First-principles data

1. LiZnGe [F-43m]: rev-vdW-DF2 (remark: without LO-TO splitting) highest phonon wavenumber at q = 0 (without LO–TO splitting) 410 cm^-1
2. cubic ZnO2, (001) plane strained biaxially by +3%, remaining dimensions unchanged: AM05 (remark: without LO-TO splitting) highest phonon wavenumber at q = 0 (without LO–TO splitting) 845 cm^-1
3. In2Ga2PAs3 [R3m]: DFT (PBEsol) (remark: without LO-TO splitting) highest phonon wavenumber at q = 0 (without LO–TO splitting) 319 cm^-1
4. InAuSb2 [Cmmm]: r2SCAN meta-GGA (remark: without LO-TO splitting) highest phonon wavenumber at q = 0 (without LO–TO splitting) 144 cm^-1
5. ZnMgPtSb [F-43m]: PET-OMAD-S (machine-learned potential) (remark: without LO-TO splitting) highest phonon wavenumber at q = 0 (without LO–TO splitting) 213 cm^-1
6. Ga3AlP4 [R3m]: GFN1-xTB (tight binding) (remark: without LO-TO splitting) highest phonon wavenumber at q = 0 (without LO–TO splitting) 387 cm^-1
7. Cd5SnS4Te2 [P3m1]: r2SCAN meta-GGA (remark: without LO-TO splitting) highest phonon wavenumber at q = 0 (without LO–TO splitting) 281 cm^-1
8. BaSi2 [P4_332], biaxial ε∥ = -2%, (111) plane: r2SCAN meta-GGA (remark: without LO-TO splitting) highest phonon wavenumber at q = 0 (without LO–TO splitting) 382 cm^-1 [expt.: BaSi2 (orthorhombic, Pnma): highest zone-centre phonon = 486 cm⁻¹ (film, Raman microscopy)]